Calculated properties

In experiments on MgSiO3 (R-3), the volume is 8.75 Å³/atom (diffraction). With DFT (LDA), we obtain for akimotoite (magnesium metasilicate) [R3̄, no. 148] an average volume per atom of 8.6 Å³ per atom.
With DFT-PBEsol, we obtain for rutile TiO2 [P42/mnm] (+3% biaxial strain in the (110) plane, other dimensions held) a total energy per atom referenced to zero strain of 34.24 meV per atom and a mean biaxial stress (tension positive) of 16.38 GPa.
With DFT-r2SCAN, we obtain for cubic barium titanate [Pm3̄m, no. 221] (remark: doubtful) a hole effective mass (harmonic mean over directions) of 1.118 m_0.
Calculations on KBi₂TaO₆ [P4mm, no. 99] with DFT-r2SCAN (remark: doubtful) yield a hole effective mass (harmonic mean over directions) of 1.394 m_0.
With PBE+rVV10L, we obtain for MoSTe [R3m, no. 160] (+3% biaxial strain in (0001), no Poisson relaxation) a total energy per atom referenced to zero strain of 22.98 meV per atom and a mean biaxial stress (tension positive) of 5.461 GPa.
With DFT-PBEsol, we obtain for Ti3Nb2Al11 [P4mm] a density of states N(E) averaged over approximately E_F ± 0.4 eV of 0.403 states/eV per atom.
Calculations on IrPtSi₄ [P4/mmm, no. 123] (applied [100]–[001] shear of +4.5%) with DFT-PBE yield a calculated E_g of 0.00 eV.
With DFT (LDA), we obtain for MnSnO₄ [Cmmm, no. 65] a ΔH_f of -1.94 eV per atom.
With DFT-HSE06, we obtain for yttrium scandate [P3m1, no. 156] a calculated smallest valence-to-conduction band gap at the same k-point of 5.624 eV.
Calculations on Al₂AsP [R3m, no. 160] with PBE+D3 yield a minimum optical phonon frequency ω_min at the Γ point (imaginary modes negative) of 87.97 cm-1.
Calculations on PbSiSe₃ [R3m, no. 160] (+1.6% biaxial strain parallel to (0001)) with rev-vdW-DF2 yield an average volume per atom of 24.9 Å³ per atom.
With PET-MAD-S 1.6 (machine-learned potential), we obtain for CaHfH₆ [C2/m, no. 12] an average volume per atom of 8.2 Å³ per atom.
Calculations on SnSiGe₂O₈ [C2/m, no. 12] (C2/m ordered phase, 33% dissimilar pairs) with MS2 yield a hole effective mass (harmonic mean over directions) of 1.404 m_0.
With MACE-MPA-0 (machine-learned potential), we obtain for PtNi3Si8 [R-3m] a ΔH_f of -0.35 eV per atom.
Calculations on V₃ZrSe₆Te₂ [Pm, no. 6] with PBE+D3(BJ) yield a ΔH_f of -0.72 eV per atom.
Calculations on LiNiP₂O₇ [C2, no. 5] with HSEsol yield a calculated E_g of 1.47 eV.
Measurements on GaS (β) find a band gap of 2.5 eV (indirect). With PBE+D4, we obtain for GaS [P63mc] a calculated E_g of 1.49 eV.
With DFT-r2SCAN, we obtain for KBi2 [Fd-3m] (+3.6% biaxial strain in the (001) plane) (remark: doubtful) a density of states N(E) averaged over approximately E_F ± 0.2 eV of 0.580 states/eV per atom.
In experiments on CdTe (F-43m), the volume is 34.01 Å³/atom (diffraction). With PBE+D3(BJ), we obtain for wurtzite cadmium telluride an average volume per atom of 34.3 Å³ per atom.
Calculations on CoPt₂Ni [P3m1, no. 156] with EAM (force field) yield a bulk elastic modulus of 217 GPa.
With MACE-MPA-0+D3(BJ) (machine-learned potential), we obtain for YScGaN3 [Imm2] a ΔH_f of -1.27 eV per atom.
With DFT (LDA), we obtain for CoNiCuIn [F-43m] a ΔH_f of 0.11 eV per atom.
With DFT-PBEsol, we obtain for In₂GaAlO₆ [P6̄m2, no. 187] a shear modulus (VRH average) of 82.77 GPa, an E_Hill of 217.0 GPa, a single-crystal elastic constant C11 of 287.7 GPa, a single-crystal elastic constant C12 of 152.8 GPa and a single-crystal elastic constant C13 of 135.9 GPa.
With PBE+D3, we obtain for Ga2SeS [P63mc] (+2% uniaxial strain along [1-100]) an average volume per atom of 24.1 Å³ per atom.